First-principles data

Calculations on KHCl2 (I4/mcm) with DFT-PBEsol (remark: without LO-TO splitting) yield a maximum zone-center phonon frequency (no LO-TO splitting) of 1046 cm^-1.

Calculations on K2Li2TiTe4 (C222) with DFT (r2SCAN) (remark: without LO-TO splitting) yield a maximum zone-center phonon frequency (no LO-TO splitting) of 383 cm^-1.

With hybrid DFT (HSE06), we obtain for SrAuZnGa (R3m) (remark: without LO-TO splitting) a maximum zone-center phonon frequency (no LO-TO splitting) of 184 cm^-1.

With MACE-MPA-0 (machine-learned potential), we obtain for Sb4AlNAs4 (I-4) (remark: doubtful: it relaxed to a cell whose proportions differ from the given one's by over 8%; without LO-TO splitting) a maximum zone-center phonon frequency (no LO-TO splitting) of 311 cm^-1.

With PET-OMAD-S (machine-learned potential), we obtain for RbLi2PBr6 (R-3) (remark: without LO-TO splitting) a maximum zone-center phonon frequency (no LO-TO splitting) of 346 cm^-1.

With DFT-PBEsol, we obtain for Li2BeSnSe4 (I-4) (remark: without LO-TO splitting) a maximum zone-center phonon frequency (no LO-TO splitting) of 484 cm^-1.

With DFT-PBEsol, we obtain for Pt7Sn (Fm-3m) (remark: without LO-TO splitting) a maximum zone-center phonon frequency (no LO-TO splitting) of 193 cm^-1.

Calculations on In3AlP3Sb (Pmm2) with DFT-PBEsol (remark: without LO-TO splitting) yield a maximum zone-center phonon frequency (no LO-TO splitting) of 391 cm^-1.

Calculations on Cu2Ag5 (C2/m) (on the lattice of Pt2Ag5) with DFT (r2SCAN) (remark: without LO-TO splitting) yield a maximum zone-center phonon frequency (no LO-TO splitting) of 155 cm^-1.

Calculations on RbBiSTe (R3m) with PET-OMAD-S (machine-learned potential) (remark: without LO-TO splitting) yield a maximum zone-center phonon frequency (no LO-TO splitting) of 207 cm^-1.

Calculations on rock-salt strontium oxide ((001) in-plane biaxial strain of -1.6%) with r2SCAN+D3(BJ)-ATM (remark: without LO-TO splitting) yield a maximum zone-center phonon frequency (no LO-TO splitting) of 253 cm^-1. Measurements on unstrained SrO (Fm-3m) find a highest zone-centre phonon of 224.2 cm⁻¹ (TO mode).

With hybrid DFT (HSE06), we obtain for Ru2Pt3Ag (P4/mmm) (on the lattice of Ru2Ni3Ag) (remark: without LO-TO splitting) a maximum zone-center phonon frequency (no LO-TO splitting) of 308 cm^-1.

Calculations on LaYV2O8 (I-4m2) (at 12 GPa) with DFT-PBEsol (remark: without LO-TO splitting) yield a maximum zone-center phonon frequency (no LO-TO splitting) of 957 cm^-1.

With hybrid DFT (HSE06), we obtain for Sn2CGe (P6_3mc) (remark: without LO-TO splitting) a maximum zone-center phonon frequency (no LO-TO splitting) of 550 cm^-1.

With DFT (r2SCAN), we obtain for ordered Ga0.5Al0.5As0.5Sb0.5 (Pmc2_1) (remark: without LO-TO splitting) a maximum zone-center phonon frequency (no LO-TO splitting) of 353 cm^-1.

Calculations on CaO2 (C2/c) (+3% uniaxial strain along [010], other dimensions held) with DFT (r2SCAN) (remark: without LO-TO splitting) yield a maximum zone-center phonon frequency (no LO-TO splitting) of 883 cm^-1.

With DFT (r2SCAN), we obtain for delta-Al3Ni2 (remark: without LO-TO splitting) a maximum zone-center phonon frequency (no LO-TO splitting) of 389 cm^-1.

Calculations on HfMoSn2S8 (C2/m) (under 0.5 GPa) with DFT-PBEsol (remark: without LO-TO splitting) yield a maximum zone-center phonon frequency (no LO-TO splitting) of 338 cm^-1.

Calculations on Ga4SnSb2Se (I-42m) with SevenNet-l3i5+D3(BJ) (machine-learned potential) (remark: without LO-TO splitting) yield a maximum zone-center phonon frequency (no LO-TO splitting) of 232 cm^-1.

Calculations on ordered Sn0.25Si0.75O2 (Cmmm) with DFT (r2SCAN) (remark: without LO-TO splitting) yield a maximum zone-center phonon frequency (no LO-TO splitting) of 925 cm^-1.

With DFT-PBEsol, we obtain for CsSrBr3 (Pnma) (remark: without LO-TO splitting) a maximum zone-center phonon frequency (no LO-TO splitting) of 178 cm^-1.

Calculations on ordered Cd0.25Zn0.75S0.75Se0.25 (R3m) with DFT-PBEsol (remark: without LO-TO splitting) yield a maximum zone-center phonon frequency (no LO-TO splitting) of 336 cm^-1.

Calculations on Cu2Ni3Sn2 (R-3m) with DFT-PBEsol (remark: without LO-TO splitting) yield a maximum zone-center phonon frequency (no LO-TO splitting) of 258 cm^-1.

Calculations on Ta2CTe2 (R-3m) (with the lattice vectors of Ta2CSe2) with r2SCAN+D3(BJ) (remark: without LO-TO splitting) yield a maximum zone-center phonon frequency (no LO-TO splitting) of 620 cm^-1.

Calculations on LaMnFeSi2 (I-4m2) with hybrid DFT (HSE06) (remark: without LO-TO splitting) yield a maximum zone-center phonon frequency (no LO-TO splitting) of 348 cm^-1.

Calculations on Co3NiRu4 (Im-3m) with DFT (r2SCAN) (remark: without LO-TO splitting) yield a maximum zone-center phonon frequency (no LO-TO splitting) of 278 cm^-1.

Calculations on HfRuIrAl (F-43m) with hybrid DFT (HSE06) (remark: without LO-TO splitting) yield a maximum zone-center phonon frequency (no LO-TO splitting) of 284 cm^-1.

Calculations on CsC2O2 (C2/m) with DFT (r2SCAN) (remark: without LO-TO splitting) yield a maximum zone-center phonon frequency (no LO-TO splitting) of 1789 cm^-1.

Calculations on CaHgI2 (R-3m) with DFT-PBEsol (remark: without LO-TO splitting) yield a maximum zone-center phonon frequency (no LO-TO splitting) of 214 cm^-1.

With DFT-PBEsol, we obtain for Ca3SSe2 (P-3m1) (under 2 GPa) (remark: without LO-TO splitting) a maximum zone-center phonon frequency (no LO-TO splitting) of 296 cm^-1.

Calculations on Pb2FeWO6 (Fm-3m) (on the lattice of Ba2FeWO6) with DFT (r2SCAN) (remark: without LO-TO splitting) yield a maximum zone-center phonon frequency (no LO-TO splitting) of 725 cm^-1.

Calculations on Rb2HgSe (Fm-3m) with DFT-PBEsol (remark: without LO-TO splitting) yield a maximum zone-center phonon frequency (no LO-TO splitting) of 88 cm^-1.